Computed values

tetragonal Gd1 Na1 O2 in No. 141, under biaxial strain of +2% in the (001) plane / r2SCAN0 / net spin moment 1.75 μ_B/atom
orthorhombic Cl2 Fe1 in No. 34 / GGA-PBEsol / net spin moment 0.00 μ_B/atom [experiment: Cl2 Fe1 (R-3m): saturation moment per atom = 1.467 μB (single crystal, in a saturating field, 4.2 K, saturation magnetisation above the metamagnetic transition)]